* Ag2BaMgP2O8 (P-3m1): SevenNet-0+D3(BJ) (machine-learned potential) lowest optical phonon at the zone centre (negative if imaginary) -129.5 cm⁻¹
* Mn3FeNi4 (P4/mmm): PET-OMat-S (machine-learned potential) lowest optical phonon at the zone centre (negative if imaginary) 88.46 cm⁻¹
* CoNiAl2 (Pm): PET-OMat-S (machine-learned potential) lowest optical phonon at the zone centre (negative if imaginary) 81.19 cm⁻¹
* ordered Hf0.4Zr0.4Ti0.2S2 (R-3m): SevenNet-l3i5 (machine-learned potential) lowest optical phonon at the zone centre (negative if imaginary) 16.19 cm⁻¹
* 2H delafossite copper(I) gallium oxide, under biaxial strain of -0.5% in the (0001) plane: WC lowest optical phonon at the zone centre (negative if imaginary) 45.14 cm⁻¹
* ordered Ba0.5Sr0.5HfS3 (P-6m2): SevenNet-l3i5 (machine-learned potential) lowest optical phonon at the zone centre (negative if imaginary) -95.47 cm⁻¹
* In3BN4 (P3m1): MACE-MPA-0 (machine-learned potential) lowest optical phonon at the zone centre (negative if imaginary) -243.8 cm⁻¹
* CdZn5Se3Te3 (P3m1): PBEsol lowest optical phonon at the zone centre (negative if imaginary) 21.11 cm⁻¹
* LiYF2I2 (R3m): SevenNet-l3i5+D3(BJ) (machine-learned potential) lowest optical phonon at the zone centre (negative if imaginary) -35.16 cm⁻¹
* ordered Mg0.5Zn0.5O (R-3m), [0001] axis strained uniaxially by +2%: r2SCAN lowest optical phonon at the zone centre (negative if imaginary) 105.0 cm⁻¹, mean electronic relative permittivity 3.781, long-wavelength refractive index (mean over directions) 1.945, birefringence (extraordinary less ordinary index) -0.016
* ordered Ga0.5Al0.5N (R3m), [11-20] axis strained uniaxially by -1.5%: PBEsol lowest optical phonon at the zone centre (negative if imaginary) 172.3 cm⁻¹, mean electronic relative permittivity 5.160; vs expt.: Ga0.5Al0.5N (alloy, P63mc): electronic permittivity = 4.4 (film, in the basal plane, infrared ellipsometry)
* MgCdZnO3 (P3m1): MACE-MPA-0 (machine-learned potential) lowest optical phonon at the zone centre (negative if imaginary) 98.74 cm⁻¹
* Ti4Hf2CN (P-3m1): PET-OMat-S (machine-learned potential) lowest optical phonon at the zone centre (negative if imaginary) 29.21 cm⁻¹
* half-Heusler MgCuBi, under biaxial strain of +0.75% in the (110) plane: PBEsol lowest optical phonon at the zone centre (negative if imaginary) 138.9 cm⁻¹
* BeCd2Te3 (P3m1): PBEsol lowest optical phonon at the zone centre (negative if imaginary) 25.98 cm⁻¹
* Sn6O (P-31c): SevenNet-0 (machine-learned potential) lowest optical phonon at the zone centre (negative if imaginary) -117.4 cm⁻¹